We ran PBEsol on Mn$_{2}$NiZn [P4/mmm, #123] (+2% uniaxial deformation along [100]) and found that its magnetic moment per atom is 1.89 μB per atom.
We ran r²SCAN on Ni [Fm-3m] and found that its magnetic moment per atom is 0.74 μB per atom. Measurements on it find a saturation moment per atom of 0.606 μB (extrapolated to 0 K).
When EuMg$_{2}$Sb$_{2}$ [P-3m1, #164] (under 6 GPa) is calculated with LDA+U, the magnetic moment per atom is 1.40 μB per atom. Experiment gives EuMg2Sb2 (trigonal CaAl2Si2-type, P-3m1) at ambient pressure a saturation moment per atom of 1.4 μB (single crystal, in a saturating field, 1.8 K, isothermal magnetization up to 5.5 T).
When MgMn$_{2}$O$_{4}$ [Fddd, #70] is calculated with WC, the magnetic moment per atom is 0.00 μB per atom. In experiments on MgMn2O4 (phase not stated), the saturation moment per atom is 0.029 μB (4.2 K, approximate).
We ran PBEsol on Nd$_{2}$NiO$_{4}$ [Fmmm, #69] (under 10 GPa) and found that its magnetic moment per atom is 0.00 μB per atom.
When Mn$_{3}$SnN [P-4m2, #115] is calculated with PBE, the magnetic moment per atom is 0.00 μB per atom. In experiments on Mn3SnN (perovskite, Pm-3m), the saturation moment per atom is 0.396 μB (ferromagnetic, per Mn atom).
We ran PBEsol on Co$_{3}$Fe [Pm-3m, #221] and found that its magnetic moment per atom is 1.82 μB per atom.
When Fe$_{2}$Co$_{3}$Au$_{3}$ [Pmmm, #47] (under 4 GPa) is calculated with PW91, the magnetic moment per atom is 1.38 μB per atom.